1. tetragonal La4SiO2 (I4/mmm), (109)-oriented surface: DFT (r2SCAN) workfunction 2.7 eV
2. rhombohedral ScAsO3 (R3m): DFT (r2SCAN) single-particle level of the hole polaron measured from the VBM 1.68 eV, hole self-trapping energy 0.66 eV, O-centered hole polaron level depth 0.00 eV
3. orthorhombic Pr2SiN3 (Cmce), (021)-oriented surface: DFT (r2SCAN) workfunction 2.4 eV
4. B2 PdHf, (100)-oriented surface: DFT (LDA) specific surface energy 2.1 J/m²
5. cubic calcium hafnium oxide Ca6HfO8 (Fm-3m), (210)-oriented surface: DFT (r2SCAN) specific surface energy 1.3 J/m²
6. weberite-type TaY3O7 (C2221): hybrid DFT (HSE06) calculated VBM–CBM gap 5.2 eV
7. monoclinic iron germanide Fe5Ge (C2/m), (001)-oriented surface: DFT (r2SCAN) specific surface energy 2.1 J/m²
8. AgZn2O(BO3) (P21/c), (100) surface: DFT (r2SCAN) IP 6.0 eV
9. monoclinic cesium uranium vanadium oxide CsUVO6 (P21/c): DFT (r2SCAN) ρ_calc 5.42 g/cm^3, formation energy with respect to competing phases -66 meV per atom, cohesive energy per atom 6.04 eV atom⁻¹ [experiment: density = 5.51 g/cm³ (margaritasite)]
10. rhombohedral strontium telluride Sr4Te3 (R-3m), (0001)-oriented surface: r²SCAN+rVV10 specific surface energy 0.5 J/m²
11. cubic copper molybdenum oxide Cu6MoO8 (Pm-3), (111)-oriented surface: DFT (r2SCAN) E_ads (NH3, metal/metalloid ion site) -0.91 eV
12. Y2HfN3 (Immm), (010) surface: DFT (r2SCAN) r2SCAN E_ads(H2, molecular) -0.11 eV
13. RuIrO4 (Cmmm), (010) surface: DFT (r2SCAN) specific surface energy 1.6 J/m²
14. tetragonal intermetallic Ti2WPd (P4/mmm), Ni_i defect: DFT (r2SCAN) binding energy Eb of one inserted Ni atom -2.58 eV, volume change on inserting one Ni atom 15.9 Å3, M_tot(host cell + one Ni atom) − M_tot(host cell) 0.00 Bohr magnetons
15. rhombohedral barium manganese ruthenium oxide Ba3Mn2RuO9 (R3m): DFT (r2SCAN) magnetic moment per atom 0.0 μ_B/atom
16. hexagonal niobium cobalt phosphide Nb2Co12P7 (P-6), (12-31)-oriented surface: DFT (r2SCAN) (remark: on the Co2P3 side of (12−31), next to Co) r2SCAN energy of H2 fragments coadsorbed on neighboring sites -0.92 eV
17. monoclinic calcium zinc vanadium oxide Ca7ZnV8O16 (C2/m), (13-1)-oriented surface: DFT (r2SCAN) (remark: may be polar) specific surface energy 1.1 J/m²
18. tetragonal intermetallic LaScPt (P4/nmm), (100)-oriented surface: r²SCAN+rVV10 specific surface energy 1.2 J/m²
19. tetragonal barium titanium oxide Ba3Ti2O6 (I4/mmm), (001)-oriented surface: DFT (r2SCAN) specific surface energy 0.3 J/m²
20. monoclinic titanium vanadium germanide Ti3V3Ge5 (C2/m), (100)-oriented surface: PET-MAD, on structures that it relaxed and DFT didn't (remark: on (100), O next to Ti, H to Ti and V) machine-learned force field (MLFF) energy of side-by-side H2O dissociation products at MLFF-optimized geometries -1.65 eV
21. GeSeCl2 (Pnna): r²SCAN+rVV10 rigidity modulus 5 GPa, Young's modulus 12 GPa
22. monoclinic titanium tantalum oxide Ti2TaO6 (C2/m): r²SCAN+U largest atomic magnetic moment 0.34 Bohr magnetons, saturation magnetisation μ_0M_s 0.00 T, energy gain of the FM state over the most stable alternative spin configuration -2 meV per magnetic atom
23. hexagonal hafnium manganese germanide HfMnGe (P-62m): DFT (r2SCAN) formation enthalpy -0.6 eV atom⁻¹
24. monoclinic intermetallic CoRu3Ga (Cm): DFT (r2SCAN) rigidity modulus 95 GPa, Young's modulus 252 GPa
25. cubic intermetallic Mg2Zn11 (Pm-3): r²SCAN+rVV10 bulk modulus K 87 GPa
26. monoclinic LaGeS3 (P21/c): an optimally tuned hybrid with spin-orbit coupling calculated VBM–CBM gap 3.2 eV
27. calciotantite (Ta4CaO11), start: r²SCAN: G0W0 from r²SCAN minimum direct G0W0 band gap (r2SCAN starting point) 5.57 eV, energy of the minimum direct gap above Eg in r²SCAN-based G₀W₀ 0.10 eV [experiment: band gap = 4.4 eV (powder)]
28. orthorhombic intermetallic CaMgZn (Amm2): DFT (r2SCAN) ρ_calc 3.03 g/cm^3, formation energy with respect to competing phases 42 meV per atom, cohesive energy per atom 1.94 eV atom⁻¹, N(EF) 0.56 per eV per atom
29. monoclinic silver zinc indium sulfide Ag2ZnIn2S5 (Cm): DFT (r2SCAN) ΔE for the lowest-energy site swap of two unlike atoms 0.05 eV
30. rhombohedral potassium copper antimonide KCu4Sb2 (R-3m): DFT (PBEsol) mean atomic volume 20 A^3/atom
31. ZnIn2SnO6 (R3): r²SCAN+rVV10 formation enthalpy -1.8 eV atom⁻¹
32. monoclinic copper scandium tungsten oxide CuScW2O8 (C2/c): DFT (r2SCAN) surface V_O formation energy 4.71 eV